BeAg2SnTe3Se (P1); PBE0; mean atomic volume 28.7 A^3/atom
beta-MoNi4, under biaxial strain of +3% in the (001) plane; HISS; mean atomic volume 11.3 A^3/atom [measured: unstrained MoNi4 (I4/m): volume = 11.66 Å³/atom (diffraction)]
SrGa (C2/m); r2SCAN; mean atomic volume 34.2 A^3/atom
Ba2TiPdO6 (Fm-3m); BEEF-vdW; mean atomic volume 13.3 A^3/atom
Fr2KScBr2Cl4 (I4/mmm); AM05; mean atomic volume 35.6 A^3/atom
Ti3InN (Cmmm); AM05; mean atomic volume 14.9 A^3/atom
SrAg2S2 (P-3m1); PBEsol; mean atomic volume 21.3 A^3/atom
Ti4RuPd (P4/mmm), -1% biaxial strain in the (001) plane; PET-MAD-S 1.6 (machine-learned potential); mean atomic volume 15.6 A^3/atom
Li (Im-3m), uniaxial strain ε = +1.2% along [001]; PET-OMAD-S (machine-learned potential); mean atomic volume 20.3 A^3/atom [measured: unstrained Li (Im-3m): volume = 21.61 Å³/atom (293 K, diffraction)]
1T-NbTe2, uniaxial strain ε = +1.5% along [11-20]; optB86b-vdW; mean atomic volume 26.6 A^3/atom [measured: unstrained NbTe2 (C2/m): volume = 26.20 Å³/atom (diffraction)]
BaSrAuP (F-43m); HSE06; mean atomic volume 28.7 A^3/atom
Ba3AsCl3 (Pm-3m); N12; mean atomic volume 37.4 A^3/atom
CdGeN2 (I-42d); WC; mean atomic volume 13.2 A^3/atom
NbCo4Al (F-43m), uniaxial strain ε = -0.75% along [001]; MACE-MPA-0 (machine-learned potential); mean atomic volume 12.2 A^3/atom
Co3InAl2 (P4/mmm); HSE06; mean atomic volume 12.3 A^3/atom
AuCu2SbS4 (I-42m), uniaxial strain ε = +2% along [001]; r2SCAN; mean atomic volume 20.7 A^3/atom